First-principles data

Compound	Symmetry	measured	Functional	Bulk modulus [GPa]
NaBa$_{3}$SiS$_{3}$	I$\bar{4}$3m	-	r2SCAN	36
bixbyite indium(III) oxide	-	bulk modulus = 184 GPa (powder, synchrotron XRD in diamond anvil cell at room temperature)	r²SCAN+rVV10	174
ZnGa2Ge2Te2S	P-3m1	-	r²SCAN+rVV10	36
MnCoAs2	P-3m1	-	r2SCAN	112
CaNi2Ga2	I4/mmm	-	r2SCAN	84
TlBi15O8F32	P1	-	r²SCAN+rVV10	68
Zn$_{19}$Ge(CN$_{2}$)$_{20}$	P1	-	r2SCAN	69
zincochromite (zinc chromite)	-	bulk modulus = 183.1 GPa (spinel)	r²SCAN+U	199